DFT results

titanium(III) oxide (Ti2O3) in P-31c
functional: PET-OMat-S (machine-learned potential)
atomic volume: 11.0 Å3/atom
observed: Ti2O3 (R-3c): volume = 10.53 Å³/atom (diffraction)

Heusler LuCu2In in Fm-3m
functional: PET-OMAD-S (machine-learned potential)
atomic volume: 16.9 Å3/atom
observed: volume = 17.24 Å³/atom (diffraction)

Zn2SSe in R-3m
functional: PBE
atomic volume: 18.0 Å3/atom

SbTaCl8 in Cmmm
functional: PET-OMat-S+D3(BJ) (machine-learned potential)
atomic volume: 27.3 Å3/atom

CuPt-ordered Ga2PAs, -1% biaxial strain in the (0001) plane
functional: GFN1-xTB (tight binding)
atomic volume: 22.8 Å3/atom

AuMgNa4 in I422
functional: WC
atomic volume: 27.7 Å3/atom

KPrH2 in P-3m1, at 1.5 GPa
functional: r2SCAN
remark: doubtful
atomic volume: 18.2 Å3/atom

Ga3AlAs4 in Cm, Cm order with 46% unlike pairs
functional: LDA
atomic volume: 22.3 Å3/atom